1. Cd3Mg2S4Se (space group R3m, no. 160): MACE-MPA-0 (machine-learned potential) volume 25.8 Å³/atom
2. AgNaTe (space group F-43m, no. 216): DFT-PBEsol volume 26.1 Å³/atom
3. Bi2In2CdMg3 (space group Fmmm, no. 69): SevenNet-0 (machine-learned potential) volume 26.1 Å³/atom
4. AlCuPtZr (space group F-43m, no. 216): DFT (LDA) volume 15.3 Å³/atom
5. ZnSrC2O6 (space group R-3, no. 148): MACE-MPA-0 (machine-learned potential) volume 12.1 Å³/atom
6. TiV3 (space group Cmmm, no. 65): DFT (r2SCAN) volume 14.2 Å³/atom
7. half-Heusler LiZnAs (space group F-43m): DFT (LDA) volume 16.3 Å³/atom
8. YSc5O9 (space group P31m, no. 157): SevenNet-0 (machine-learned potential) volume 11.7 Å³/atom
9. Hf2W3 (space group R-3m): OFR2 volume 17.4 Å³/atom
10. GaP (space group P42/mnm, no. 136): GFN1-xTB (tight binding) volume 23.7 Å³/atom [experiment: GaP (F-43m): volume 20.24 Å³/atom (diffraction)]
11. Si6GeCSn4 (space group C2, no. 5): DFT-PBEsol volume 22.5 Å³/atom
12. AlMgBa (space group I4/mmm, no. 139), +2% axial strain in the [110] direction: r²SCAN+SOC volume 32.4 Å³/atom
13. chalcopyrite CdGeAs2 (space group I-42d): SCAN volume 25.2 Å³/atom
14. PbSn4Se5 (space group I4/m, no. 87), at 2 gigapascals: MACE-MPA-0 (machine-learned potential) volume 27.1 Å³/atom
15. InB3N4 (space group P-43m, no. 215): DFT (LDA) volume 7.8 Å³/atom
16. RuBaF6 (space group R-3m, no. 166): SevenNet-l3i5 (machine-learned potential) volume 15.3 Å³/atom